Calculated properties

According to DFT-PBEsol, Cr3Si-type Mo3Sn has a density of states within about 0.2 eV of the Fermi level of 0.552 states/eV per atom. According to DFT-PBEsol, V3Fe4 [I4/mmm] (-2% biaxial strain in the (001) plane) (remark: doubtful) has a density of states within about 0.2 eV of the Fermi level of 0.632 states/eV per atom, a spin polarisation near the Fermi level of 9.96 %, a largest spin moment on one atom of 1.972 μB, an energy relative to the unstrained cell of 10.91 meV/atom and a mean in-plane stress, positive in tension of -7.652 GPa. According to r2SCAN+rVV10, HfZrTaS6 [P3m1] (at 1 GPa) has a density of states within about 0.2 eV of the Fermi level of 0.288 states/eV per atom. At the DFT-PBEsol level, HfPd [P4/nmm] shows a density of states within about 0.2 eV of the Fermi level of 0.828 states/eV per atom and a mean Fermi velocity of 2.755 10⁵ m/s. At the DFT-r2SCAN level, CaGa2MgNi [No. 123] shows a density of states within about 0.2 eV of the Fermi level of 0.450 states/eV per atom. According to vdW-DF3-opt1, Co4Nb5W [No. 123] has a density of states within about 0.2 eV of the Fermi level of 1.105 states/eV per atom. According to DFT-r2SCAN, Ca2FeMoO6 [Fm-3m] has a density of states within about 0.2 eV of the Fermi level of 0.162 states/eV per atom, a spin polarisation near the Fermi level of -100 % and a largest spin moment on one atom of 3.929 μB. In the lab, Ca2FeMoO6 (P21/c) shows an ordered moment of 4 μB (for Fe, neutron diffraction). According to DFT-PBEsol, Fe3Mn3PdPt [No. 99] (same cell size and shape as Mn3Fe3PtNi) has a density of states within about 0.2 eV of the Fermi level of 1.198 states/eV per atom, a spin polarisation near the Fermi level of -5.55 % and a largest spin moment on one atom of 2.015 μB. According to DFT-r2SCAN, Cd3SeTe2 [Immm] has a density of states within about 0.2 eV of the Fermi level of 0.258 states/eV per atom. According to DFT-HSE06, NbPdSe6Ta [No. 8] has a density of states within about 0.2 eV of the Fermi level of 0.128 states/eV per atom. At the DFT-r2SCAN level, AuCu3Sn4 [No. 164] (+1% [11-20] uniaxial strain, lateral dimensions fixed) shows a density of states within about 0.2 eV of the Fermi level of 0.314 states/eV per atom, an energy relative to the unstrained cell of 0.543 meV/atom and a uniaxial stress, positive in tension of 1.148 GPa. At the DFT-PBEsol level, Ni2Pd2W [No. 12] shows a density of states within about 0.2 eV of the Fermi level of 0.813 states/eV per atom. At the DFT-HSE06 level, H4K2Ni [No. 139] shows a density of states within about 0.2 eV of the Fermi level of 0.102 states/eV per atom. According to DFT-r2SCAN, Zn2GaMg [Pmma] has a density of states within about 0.2 eV of the Fermi level of 0.293 states/eV per atom. According to MS-B86bl, rock-salt cadmium telluride [No. 225] (+0.75% isotropic strain within the (110) plane) has a density of states within about 0.2 eV of the Fermi level of 0.466 states/eV per atom, a mean Fermi velocity of 5.518 10⁵ m/s, an energy relative to the unstrained cell of 0.516 meV/atom and a mean in-plane stress, positive in tension of 0.539 GPa. At the DFT-r2SCAN level, Al3NiRu2 [No. 123] shows a density of states within about 0.2 eV of the Fermi level of 0.527 states/eV per atom.